Compound & Space group & System & Functional & Remark & Result & experiment \\
\hline
Mn3Co2NiPb6 & Cmmm, #65 & - & PBEsol & doubtful: the average over energy may be far from the value at the Fermi level itself, and can even change the other way & density of states within about 0.4 eV of the Fermi energy 0.736 states/eV per atom & - \\
Ba2SrTi3O9 & P-3m1, #164 & ε_[11-20] = -3%, uniaxial & PBE & - & a 5.656 angstrom; c lattice constant 6.975 angstrom; ρ_calc 5.696 g/cc; ⟨d_NN⟩ 2.138 angstrom; shortest O–X distance (X in the first shell) 1.972 angstrom; longest O bond length in the first coordination shell 2.030 angstrom & - \\
NiZnGa2 & P-3m1, #164 & 6 GPa & PBEsol & - & lowest q = 0 optical phonon frequency ν_opt (minus sign if imaginary) 144.4 cm^-1 & - \\
In2GaAlO6 & P-6m2, #187 & - & SevenNet-0 (machine-learned potential) & - & lowest q = 0 optical phonon frequency ν_opt (minus sign if imaginary) 82.70 cm^-1 & - \\
Rb2Fe2Zn4O7 & P42/mnm, #136 & - & r²SCAN & - & largest on-site spin moment 3.520 μ_B & - \\
Li2Ni3SbO8 & R-3m, #166 & +1.5% (0001) biaxial strain & MACE-MPA-0 (machine-learned potential) & - & E_strained − E_unstrained 3.145 meV per atom; mean biaxial stress (tension positive) 3.146 GPa & - \\
ZrPd4AuZn2 & R-3m, #166 & 2.5 GPa & PBE & - & density of states within about 0.2 eV of the Fermi energy 0.553 states/eV per atom & - \\
InTe & P63/mmc & -0.75% uniaxial strain along [11-20] & PBE+D3(BJ) & - & theoretical minimum direct band gap 0.366 eV & InTe (P63/mmc): band gap 1.8 eV (film, 2 layers, scanning tunnelling spectroscopy) \\
PtS2 & P-3m1, #164 & - & rev-vdW-DF2 & - & mean atomic volume 19 Å^3/atom & volume 18.26 Å³/atom (diffraction) \\
InGaTe2 & P3m1, #156 & - & PBE+D3(BJ) & - & mean atomic volume 32 Å^3/atom & - \\
Hf3Te4 & R-3m & -1.5% biaxial strain in the (0001) plane & PBE+D3(BJ) & - & mean atomic volume 26 Å^3/atom & - \\
HfGeO4 & Pmmn & on the lattice of HfZrO4 & GW (G₀W₀@PBE) & - & theoretical minimum direct band gap 1.057 eV & - \\
Sc2GaN3 & I4/mmm & -2.4% uniaxial strain along [001] & PBEsol & - & mean transverse strain ε_trans 0.745 % & - \\
ScAgTe2 & R3m & - & PBE & - & ΔH_f -0.8 eV/atom & - \\
crednerite CuMnO2 & - & ε_[010] = -1.5%, uniaxial & PBEsol & - & largest on-site spin moment 3.170 μ_B; E_strained − E_unstrained 1.889 meV per atom & unstrained CuMnO2 (C2/m): ordered moment 3.03 μB (for Mn, 4 K, neutron powder diffraction) \\
InVO4 & I41/a, #88 & ε_[110] = +0.75%, uniaxial & MACE-MPA-0 (machine-learned potential) & - & E_strained − E_unstrained 0.100 meV per atom; uniaxial stress (+ tensile, − compressive) 0.405 GPa & - \\
Sr2NI & R-3m, #166 & - & PBE & - & ρ_calc 4.767 g/cc; ⟨d_NN⟩ 2.879 angstrom; a 4.031 angstrom; c lattice constant 23.48 angstrom; average distance from the I site to its 6 nearest neighbors 3.480 angstrom & a = 4.01 Å (powder diffraction) \\
Ca2TiSiO6 & Fm-3m, #225 & +4.5% (001) biaxial strain & r²SCAN & doubtful & directional harmonic mean hole mass ⟨1/m_h*⟩⁻¹ 1.149 m₀ & - \\
zinc-blende InP & F-43m & - & LDA & - & mean atomic volume 25 Å^3/atom & volume 25.03 Å³/atom (diffraction) \\
Zr6VTe2 & P-62m, #189 & - & PBEsol & - & ρ_calc 7.544 g/cc; ⟨d_NN⟩ 2.816 angstrom; a 7.726 angstrom; c lattice constant 3.634 angstrom; average distance from the V site to its 6 nearest neighbors 2.622 angstrom & - \\
Cd2Bi & P63/mmc, #194 & - & PET-OMAD-S (machine-learned potential) & without LO-TO splitting & ω_max(Γ) 115 cm^-1 & - \\
Al3PAs2 & Imm2, #44 & at the lattice parameters of Ga3PAs2 & PET-OMAD-S (machine-learned potential) & - & lowest q = 0 optical phonon frequency ν_opt (minus sign if imaginary) 85.55 cm^-1 & - \\
beta-MnO2 & - & - & PBEsol & - & a 4.376 angstrom; c lattice constant 2.831 angstrom; ρ_calc 5.325 g/cc; ⟨d_NN⟩ 1.867 angstrom; shortest Mn–X distance (X in the first shell) 1.867 angstrom; longest Mn bond length in the first coordination shell 1.877 angstrom & a = 4.404, c = 2.876 Å (pyrolusite (β, rutile type)), density 5.026 g/cm³ (pyrolusite, given as specific gravity) \\
Zr3Ag & Pm-3m, #221 & -0.5% (001) biaxial strain & MACE-MPA-0 (machine-learned potential) & - & mean atomic volume 21 Å^3/atom & unstrained Zr3Ag (P4/mmm): volume 20.78 Å³/atom (diffraction) \\
TaNbCo4 & R-3m & - & PBEsol & - & a 4.692 angstrom; c lattice constant 22.99 angstrom; ρ_calc 11.58 g/cc; ⟨d_NN⟩ 2.479 angstrom; shortest Ta–X distance (X in the first shell) 2.747 angstrom; longest Ta bond length in the first coordination shell 2.885 angstrom & - \\
PbSb2Se2Te2 & - & two-dimensional crystal & LDA & - & ⟨d_NN⟩ 2.918 angstrom; vertical height h between the lowest and highest atoms 10.67 angstrom; a 4.164 angstrom; average distance from the Pb site to its 6 nearest neighbors 3.126 angstrom & - \\
Zn5SSe3Te & Imm2, #44 & -1.6% (001) biaxial strain & PET-OMAD-S (machine-learned potential) & - & E_strained − E_unstrained 2.896 meV per atom; mean biaxial stress (tension positive) -1.283 GPa & - \\
CaSc2Si2O8 & P-3c1, #165 & - & HSE06 & - & theoretical bandgap energy 6.4 eV & - \\
MoS2 & - & sheet, +1.5% uniaxial strain along a shortest lattice vector & revPBE & - & IP 5.8 eV & - \\
YSc7N8 & Cmmm, #65 & - & SevenNet-0 (machine-learned potential) & - & mean atomic volume 12 Å^3/atom & - \\
TaTe2 & Pnma & - & PBE+D3(BJ) & - & ΔH_f -0.3 eV/atom & - \\
Si3Ge2Sn & P3m1, #156 & ε_[1-100] = +0.75%, uniaxial & PBEsol & - & mean atomic volume 23 Å^3/atom & - \\